When ordered K<sub>0.5</sub>Na<sub>0.5</sub>SrBr<sub>3</sub> (space group R3) is calculated with rMGGAC, the calculated band gap is 6.06 eV.
We ran HSE06+D3(BJ) on ZrMoS<sub>4</sub> (zirconium molybdenum sulfide) (space group Pm) ((001) plane strained biaxially by +1.5%) and found that its calculated band gap is 0.00 eV.
When ordered Rb<sub>0.5</sub>Li<sub>0.5</sub>Br (space group Immm) (uniaxially strained by -0.75% along [100]) is calculated with DD-r2SCANH, the calculated band gap is 7.31 eV.
When the V-Co-Al compound VCo<sub>3</sub>Al<sub>2</sub> (space group P4/mmm) (with the lattice vectors of VCo<sub>3</sub>Ga<sub>2</sub>) is calculated with HSE06, the calculated band gap is 0.00 eV.
We ran HISS on ordered Si<sub>0.125</sub>Ge<sub>0.875</sub> (space group P-4m2) (uniaxially strained by -2% along [110]) and found that its calculated band gap is 0.94 eV.
We ran PBEsol on Rb<sub>2</sub>Na<sub>2</sub>TiTe<sub>4</sub> (rubidium sodium titanium telluride) (space group C222) and found that its calculated band gap is 1.15 eV.
When PbSn<sub>2</sub>GeSe<sub>8</sub> (space group P2/m) is calculated with HSE06, the calculated band gap is 0.00 eV.
We ran HSE12+SOC on the Ta-Nb compound Ta<sub>5</sub>Nb (space group P4/mmm) and found that its calculated band gap is 0.00 eV.
We ran LDA on Ca<sub>3</sub>Sb<sub>2</sub>S<sub>4</sub>Te<sub>2</sub> (space group R-3m) ((0001) plane strained biaxially by +1.5%) and found that its calculated band gap is 0.81 eV.
When MgLaRu<sub>2</sub>Ge<sub>2</sub> (magnesium lanthanum ruthenium germanide) (space group P4mm) is calculated with rMS-RPBEl, the calculated band gap is 0.00 eV.
We ran r2SCAN on the Au-Ag-In compound Au<sub>3</sub>Ag<sub>2</sub>In (space group P-6m2) and found that its calculated band gap is 0.00 eV.
We ran HSE06 on GeSe (space group P3m1) (with the lattice vectors of GeS) and found that its calculated band gap is 0.00 eV. Experiment gives unstrained GeSe (orthorhombic distorted rocksalt, Pnma) a band gap of 1.1 eV.
We ran r2SCAN on YCaTeSe (space group Cm) and found that its calculated band gap is 0.00 eV.
We ran LDA on HfNb<sub>2</sub>VN<sub>4</sub> (hafnium niobium vanadium nitride) (space group P3m1) and found that its calculated band gap is 0.00 eV.
We ran r2SCAN+D3(BJ)-ATM on the Ta-Mo compound TaMo<sub>7</sub> (space group Cmmm) and found that its calculated band gap is 0.00 eV.
When Bi<sub>2</sub>O<sub>2</sub>Se (space group Immm) is calculated with TPSSh, the calculated band gap is 1.35 eV.
We ran mTASK on ordered In<sub>0.75</sub>Al<sub>0.25</sub>N (space group P-43m) ((001) plane strained biaxially by -1%) and found that its calculated band gap is 1.29 eV.
When ZnAg<sub>2</sub>GeTe<sub>4</sub> (space group I-42m) is calculated with HSE06 (remark: doubtful), the calculated band gap is 0.37 eV.
We ran HSE06 on NaK<sub>3</sub>SiCN<sub>4</sub> (space group Cm) and found that its calculated band gap is 2.24 eV.
When YScBi2O8 (space group P2) is calculated with HSE06, the calculated band gap is 2.74 eV.
We ran PBEsol+D3(BJ) on Na2CdSSe (space group Cm) and found that its calculated band gap is 0.84 eV.
When InTaO4 (space group C2/m) is calculated with DD-PBE0, the calculated band gap is 5.97 eV.
When SrCuO2 (space group Cmcm) (at 2.5 GPa) is calculated with LDA+U, the calculated band gap is 0.00 eV. Measurements on SrCuO2 (Cmcm) find an optical gap of 1.42 eV (roughly, for light polarised along the Cu–O chains, at 300 K, by optical absorption and photoreflectance, on a single crystal).
When Al<sub>2</sub>GaP<sub>2</sub>As (space group P3m1) (+2% [11-20] uniaxial strain, lateral dimensions fixed) is calculated with HSE06, the calculated band gap is 2.05 eV.